formula; space group; system; theory; remark; result; measured
TiNiSi4; R-3m; -; GGA-PBEsol; -; E_f -0.43 eV atom⁻¹; -
tantalum carbide (TaC); P6_3/mmc; under 10 GPa; GGA-PBEsol; -; density of states within about 0.2 eV of the Fermi energy 0.436 states/eV per atom; -
zirconium disilicide (ZrSi2); Fddd; (001) biaxial strain, ε = +1.5%; GGA-PBEsol; -; mean atomic volume 16.6 Å3/atom; unstrained ZrSi2 (Cmcm): volume = 16.79 Å³/atom (diffraction)
Ge3Si3N8; Imm2; biaxially strained by +3% in the (001) plane, cell otherwise fixed; PBE0@PBE; -; calculated lowest direct bandgap 3.863 eV; -
MnS; I-4m2; -; PET-OMat-S (machine-learned potential); doubtful; mean atomic volume 22.6 Å3/atom; MnS (F-43m): volume = 21.95 Å³/atom (diffraction)
In2NAs; P-4m2; -; r²SCAN; -; mean atomic volume 21.3 Å3/atom; -
VGe2Sb; R3m; -; r²SCAN; -; "density of states within about 0.2 eV of the Fermi energy 0.704 states/eV per atom; average electron speed at the Fermi level 2.552 10⁵ m/s"; -
Ni2HfTiO6; R3; -; RPBE; -; E_f -2.11 eV atom⁻¹; -